When R-niobium pentoxide (space group C2/m) (-2% axial strain in the [010] direction) is calculated with DD-r2SCANH, the calculated lowest direct band-gap energy E_dir is 5.090 eV. Measurements on unstrained Nb2O5 (orthorhombic T-phase, Pbam) find a band gap of 3.42 eV (powder, UV-vis spectroscopy). We ran DFT-HSE06 on CsGaAsH (space group P3m1) and found that its calculated lowest direct band-gap energy E_dir is 1.687 eV. When tetragonal ZrSnS₄ (space group I4̄) is calculated with GW (G0W0 from HSE06), the calculated lowest direct band-gap energy E_dir is 3.299 eV. We ran DSH on Sn2Cd3STe4 (space group R3m) and found that its calculated lowest direct band-gap energy E_dir is 1.762 eV.